compound; symmetry; system; method; remark; result; experiment
TiPt7; I4/mmm; biaxially strained by +1% in the (001) plane, cell otherwise fixed; DFT (PBEsol); -; "N(E) within ~0.2 eV of EF 0.935 states/eV per atom; E_strained − E_unstrained 4.544 meV/atom; average in-plane stress (σxx + σyy)/2 (tensile > 0) 5.761 GPa"; -
Ni3Pd6Sn2Bi; P3m1; -; HSE03; -; calculated bandgap 0.0 eV; -
C7H9NO2S; P1; external pressure of 2 GPa; SevenNet-0+D3(BJ) (machine-learned potential); -; atomic volume 8 Å³/atom; C7H9NO2S (P1) at ambient pressure: volume = 10.14 Å³/atom (295 K, diffraction)
CS2; Cmce; biaxially strained by -2.4% in the (001) plane, cell otherwise fixed; HSE06+D3; -; calculated bandgap 4.2 eV; -
C3H5N9; P-1; -; r2SCAN+D3(BJ); -; distance from H to its farthest first-shell neighbor 1.092 Å; -
NbMo3Se6Te2; P3m1; external pressure of 2 GPa; r2SCAN+D3(BJ); -; "cell parameter a 3.370 Å; c lattice constant 25.74 Å; ρ 7.279 g/cc; avg. NN distance rNN 2.569 Å; minimum first-shell distance around Nb 2.553 Å; distance from Nb to its farthest first-shell neighbor 2.759 Å"; -
V7Ru; I4/mmm; -; MACE-MPA-0 (machine-learned potential); -; lowest q = 0 optical phonon frequency ν_opt (minus sign if imaginary) 157.8 cm-1; -
ScSbY2O6; R3; -; MACE-MPA-0 (machine-learned potential); without LO-TO splitting; top zone-centre optical mode 615 cm-1; -
W18O49; P2/m; -; r2SCAN+SOC; -; N(E) within ~0.4 eV of EF 0.185 states/eV per atom; -
C2H6Zn; P21/c; external pressure of 2 GPa; HLE17; doubtful; harmonic average of the effective mass of holes over crystal directions 2.526 m0; -
Fe2MnPd; Fm-3m; at 10 GPa; DFT (r2SCAN); -; magnetic moment per atom 2.5 μB/atom; -
Ti4RuAu; P4/mmm; on the lattice of Zr4RuAu; DFT (r2SCAN); -; N(E) within ~0.2 eV of EF 0.716 states/eV per atom; -
UIn3; Pm-3m; -; PBEsol+SOC; not the ground state; "N(E) within ~0.2 eV of EF 1.653 states/eV per atom; max. atomic spin moment ms 1.957 μB; highest atom-resolved orbital moment mL in absolute value 2.667 μB"; ordered moment = 1 μB (for U)
CaYAg2Ga4; Amm2; -; DFT (r2SCAN); -; atomic volume 20 Å³/atom; -
MnCr3Te4; P-42m; -; DFT-LDA; -; "N(E) within ~0.2 eV of EF 1.056 states/eV per atom; spin polarization near EF 12.60 %; GH 5.06 GPa; Hill-averaged Young's modulus 14.29 GPa; stiffness matrix element C11 42.28 GPa; stiffness matrix element C12 27.98 GPa"; -
β-SnS; Cmcm; -1% biaxial strain in the (010) plane; DFT (PBEsol); -; "E_strained − E_unstrained 2.082 meV/atom; average in-plane stress (σxx + σyy)/2 (tensile > 0) -1.366 GPa"; -
Sr2RuSe4; I4/mmm; -; HSEsol; -; N(E) within ~0.2 eV of EF 0.344 states/eV per atom; -
BeCd3Se2Te2; Pmm2; -; AM05; -; "absorption edge at α = 10 μm⁻¹ 2.171 eV; reflectivity at 589 nm 28.69 %; refractive index at 589 nm 3.247; 589 nm extinction coefficient 0.418; refractive index at 193 nm 1.612; 193 nm extinction coefficient 2.143"; -
La2Rh4GaAl3; P-4m2; -; DFT (r2SCAN); -; E_form -0.9 eV/atom; -
NiCu4; P42/m; -; EAM (force field); -; atomic volume 12 Å³/atom; -
W2GaC; R-3m; at the lattice parameters of Nb2GaC; DFT (r2SCAN); -; "avg. NN distance rNN 2.330 Å; ⟨dNN⟩ (W site, 3-fold coordination) 2.134 Å"; -
HgMg3Se2Te2; R3m; -; DFT (r2SCAN); -; harmonic average of the effective mass of holes over crystal directions 0.270 m0; -
Cu2HgIn2S5; Cm; -; DFT (PBEsol); -; atomic volume 22 Å³/atom; -
Hg3SnSe2Te2; P4mm; -; DFT (r2SCAN); -; E_form -0.2 eV/atom; -
SrLi2Au2Al2; R-3m; at the lattice parameters of SrMg2Au2Al2; DFT (r2SCAN); -; "N(E) within ~0.2 eV of EF 0.499 states/eV per atom; GH 10.85 GPa; Hill-averaged Young's modulus 29.32 GPa; stiffness matrix element C11 85.36 GPa; stiffness matrix element C12 45.13 GPa; stiffness matrix element C13 18.81 GPa"; -
TaPtSi; P-62m; -; BLYP; -; atomic volume 16 Å³/atom; -
La2HfScGa4; P4/mmm; -; DFT (PBEsol); -; E_form -0.5 eV/atom; -
SrPb2SnTe3S; Pm; +2% uniaxial strain along [100], other dimensions held; DFT (r2SCAN); -; "E_strained − E_unstrained 2.157 meV/atom; uniaxial stress (+ tensile, − compressive) 1.032 GPa"; -
MgPb2SnS4; C2/m; -; DFT (r2SCAN); -; bulk elastic modulus 57 GPa; -
PtS2; R-3m; -; DFT (r2SCAN); -; calculated direct gap Eg,dir 1.617 eV; -
α-AgGaO2; -; -; DFT (r2SCAN); -; average electron effective mass 0.35 m0; -
YBr3; R-3; -; HSE12; -; calculated bandgap 5.6 eV; -